Simulation summary

[rev-vdW-DF2] WSnS4 (P-6m2), at 1.5 GPa: average volume per atom = 19 Å³/atom
[HSE06@PBE] alpha-cristobalite SiO₂, +1% strain applied along the [110] axis: theoretical minimum direct band gap = 7.300 eV [measured: unstrained SiO2 (P42/mnm): optical gap 8.75 eV (single crystal, 290 K, optical absorption threshold)]
[HSE06] Ga2Al3P5 (I-4m2): theoretical minimum direct band gap = 2.341 eV
[RPBE] scandium aluminum nitride (Sc₃AlN₄) (Cmmm, orthorhombic), (001)-plane biaxial strain: +1.6%: theoretical band gap = 0.4 eV
[HSE06@PBE] SiGe₅N₈ (Pm, monoclinic), ε = -1.5% along [010], all other strain components zero: theoretical minimum direct band gap = 4.147 eV
[PBEsol] NaScSe2 (R-3m): average volume per atom = 22 Å³/atom
[PBE] BC₂N (Pmm2, orthorhombic): average volume per atom = 6 Å³/atom
[PBE] InNb₂AsS₄ (P3̄m1, trigonal) (remark: doubtful): mean density of states in a window of roughly ±0.2 eV centred on EF = 0.382 states/eV per atom
[PBEsol] scandium magnesium oxide (Sc₂MgO₄) (R3m, rhombohedral), 10 GPa (remark: without LO-TO splitting): highest phonon wavenumber at q = 0 (without LO–TO splitting) = 709 cm⁻¹
[r2SCAN+D3(BJ)] lithium beryllium germanide (LiBe₂Ge₂) (P4/nmm, tetragonal): theoretical band gap = 0.0 eV
[LDA] gallium aluminum phosphide (GaAlP₂) (P4̄m2, tetragonal): average volume per atom = 20 Å³/atom
[PBE] zinc-blende SiC, 7.5 GPa: lattice parameter a = 4.331 Å, ρ_calc = 3.278 g/cc, mean NN distance = 1.875 Å, shortest C nearest-neighbour distance = 1.875 Å, longest C bond length in the first coordination shell = 1.875 Å, (V − V0)/V0 = -3.262 % [measured: SiC (fcc, F-43m) at ambient pressure: a = 4.35 Å; SiC (β, fcc, F-43m) at ambient pressure: density 3.17 g/cm³]
[PBE+D3(BJ)] CaH₂O₂ (P3̄m1, trigonal) (remark: doubtful): shortest O nearest-neighbour distance = 0.973 Å, longest O bond length in the first coordination shell = 0.973 Å
[PET-OMat-S (machine-learned potential)] iridium platinum germanide (IrPtGe₂) (Pmn2₁, orthorhombic), 3 GPa: average volume per atom = 16 Å³/atom
[GFN1-xTB (tight binding)] titanium sulfide (TiS₂) (P3̄m1, trigonal), (0001)-plane biaxial strain: -1.5% (remark: doubtful: it relaxed to a cell whose proportions differ from the given one's by over 8%): average volume per atom = 17 Å³/atom [measured: unstrained TiS2 (P-3m1): volume 18.96 Å³/atom (diffraction)]
[PBEsol] CuBi intermetallic (P6₃/mmc, hexagonal), +1.2% strain applied along the [11̄00] axis: lattice parameter a = 4.376 Å, unit cell dimension c = 5.079 Å, ρ_calc = 10.85 g/cc, mean NN distance = 2.677 Å, shortest Cu nearest-neighbour distance = 2.539 Å, longest Cu bond length in the first coordination shell = 2.821 Å